L10 PdNi was studied in GGA-PBEsol, where its density equals 10.88 g/cm^3 and its mean nearest-neighbour distance equals 2.590 Å.

In experiments on BaSnO3 (cubic perovskite, Pm-3m), the highest zone-centre phonon is 723 cm⁻¹ (single crystal, LO3 mode, flux-grown, far-IR spectroscopy). Within GGA-PBE, BaSnO3 in Cmmm, No. 65 (on the lattice of PbSnO3) (remark: without LO-TO splitting) is found to have a highest optical phonon frequency at Γ of 619 cm-1.

Within HSE, LuNbO4 in P-4m2, No. 115 (on the lattice of ScNbO4) is found to have a theoretical smallest direct gap of 3.552 eV.

CdSiN2 in R3m (+1% biaxial strain in the (0001) plane, other dimensions held) was studied in GGA-PBEsol, where its mean nearest-neighbour distance equals 1.841 Å, its min. Si–1NN distance equals 1.636 Å and its maximum distance from Si to its first-shell neighbors equals 1.636 Å.

La2Mn2SiO7 in P21212 was studied in PBE+U, where its heat of formation equals -3.1 eV atom⁻¹.

Experimentally, Ga2O3 (C2/m) has a = 4.982, c = 13.433 Å (298 K, on the paper's own axes). Experimentally, unstrained Ga2O3 (beta, C2/m) has a density of 5.88 g/cm³. Within GGA-PBEsol, beta-Ga2O3 (+1.2% biaxial strain in the (001) plane) is found to have a lattice parameter a of 12.42 Å, a b-axis length of 3.086 Å, a c of 5.773 Å, a density of 5.794 g/cm^3, a mean nearest-neighbour distance of 1.874 Å and a min. O–1NN distance of 1.841 Å.

KMgLaWO6 in F-43m, No. 216 was studied in GGA-PBE, where its lattice parameter a equals 7.968 Å, its density equals 6.329 g/cm^3 and its mean nearest-neighbour distance equals 2.120 Å.

Within r²SCAN, ordered Ge0.75Si0.25O2 in Cmmm, No. 65 (remark: doubtful: it includes the strain energy of another functional's geometry) is found to have a heat of formation of -2.1 eV atom⁻¹.

BaLaSi4 in P2/m, No. 10 was studied in WC, where its mean atomic volume equals 23 Å³/atom.

Measurements on GaAlO3 (alloy, R-3c) find a band gap of 6.45 eV (film, XPS energy-loss onset). GaAlO3 in R3c, No. 161 was studied in PBE0@PBE, where its theoretical Eg equals 6.4 eV.

Experimentally, ZnN2H4Te (P21) has a volume of 13.15 Å³/atom (293 K, diffraction). Within LDA, ZnN2H4Te in P21, No. 4 is found to have a mean atomic volume of 12 Å³/atom.

Within BLYP, V2NiGaN in P4/mmm, No. 123 is found to have a heat of formation of -0.5 eV atom⁻¹.

Experiment gives Mn3Sn (P63/mmc) an ordered moment of 3 μB (for Mn, by neutron diffraction). Within GGA-PBE, Mn3Sn in P63/mmc (spins ferromagnetic) is found to have a maximum local spin moment of 1.619 μB.

AuSbS2 in R-3m, No. 166 was studied in PET-OMat-S (machine-learned potential), where its elastic modulus C11 equals 87.33 GPa, its elastic modulus C12 equals 76.75 GPa, its elastic modulus C13 equals 53.06 GPa, its elastic modulus C33 equals 76.80 GPa and its elastic modulus C44 equals -24.37 GPa.

In experiments on HfSiO4 (amorphous), the band gap is 6.0 eV. HfSiO4 in Cmmm, No. 65 was studied in GW (G0W0@PBE), where its theoretical Eg equals 3.7 eV.

A two-dimensional (2D) nanosheet of TiSe2 (on the lattice of TiS2) was studied in GGA-PBE, where its DOS near EF (about ±0.2 eV) equals 0.344 states/eV per atom.

In the lab, unstrained BaTiO3 (P4mm) shows a smallest direct gap of 3.05 eV (298 K, optical absorption). BaTiO3 in Amm2 (-2.4% biaxial strain in the (001) plane, other dimensions held) was studied in HSE, where its theoretical smallest direct gap equals 3.543 eV.

Within EAM (force field), L12 PdNi3 is found to have a vL (polycrystal) of 4.965 km s⁻¹, a polycrystalline transverse sound velocity of 2.533 km s⁻¹ and a Debye temperature (elastic) of 368.9 K.

Within GGA-PBE, monoclinic WO3 in P21/c (+0.8% uniaxial strain along [001]) (remark: doubtful: the cells may differ in a second way, such as a distortion that only some of them made, so their differences needn't come from the stated change) is found to have a direction-averaged hole mass mh (harmonic mean) of 1.642 mₑ, a ΔE vs. the undeformed cell of 0.290 meV/atom and a σ (uniaxial, tension positive) of 0.966 GPa.

Within GGA-PBEsol, Ca3ZnF8 in Cmmm, No. 65 (remark: doubtful) is found to have a direction-averaged hole mass mh (harmonic mean) of 3.863 mₑ.

Sn6S in P-31c (+1% biaxial strain in the (0001) plane, other dimensions held) was studied in GFN1-xTB (tight binding), where its ΔE vs. the undeformed cell equals 4.176 meV/atom and its avg. in-plane stress (+ = tension) equals 3.118 GPa.

When unstrained BiFeO3 (R3c) is measured, the volume is 12.40 Å³/atom (10 K, diffraction). R-phase BiFeO3 (+0.75% biaxial strain in the (0001) plane) was studied in GGA-PBEsol, where its mean atomic volume equals 12 Å³/atom.

Within MACE-MPA-0 (machine-learned potential), InGa2As2Sb in P3m1, No. 156 (+3% biaxial strain in the (0001) plane) is found to have a ΔE vs. the undeformed cell of 15.69 meV/atom and an avg. in-plane stress (+ = tension) of 2.898 GPa.

Within PET-MAD-S 1.6 (machine-learned potential), Hf2MoN3 in P-3m1, No. 164 is found to have a heat of formation of -1.4 eV atom⁻¹.